* YCoF5 (C2/c, #15): HSE06 cell volume per atom 14.7 Å^3/atom
* LaLuMn2Al6 (Fm-3m, #225): mBEEF cell volume per atom 18.4 Å^3/atom
* In2AsSb (Pmn21): mBEEF (remark: doubtful: it includes the strain energy of another functional's geometry) energy relative to the Pmc21 ordering 3.357 meV per atom
* ytterbium dodecaboride (Fm-3m, #225): PBEsol (remark: without LO-TO splitting) highest Γ-point phonon frequency 1056 cm^-1
* Lu3O4Br (P4/mmm, #123): LDA E_f -3.46 eV/atom
* CaLaGeSn (Amm2, #38): PBEsol E_f -0.75 eV/atom
* arsenic dioxide (C2/c, #15): PBEsol cell volume per atom 10.5 Å^3/atom; vs experiment: AsO2 (Pnma): volume = 13.63 Å³/atom (diffraction)
* Ba6Ni5O15 (R32, #155), under 9 GPa: r2SCAN largest on-site spin moment 1.605 Bohr magnetons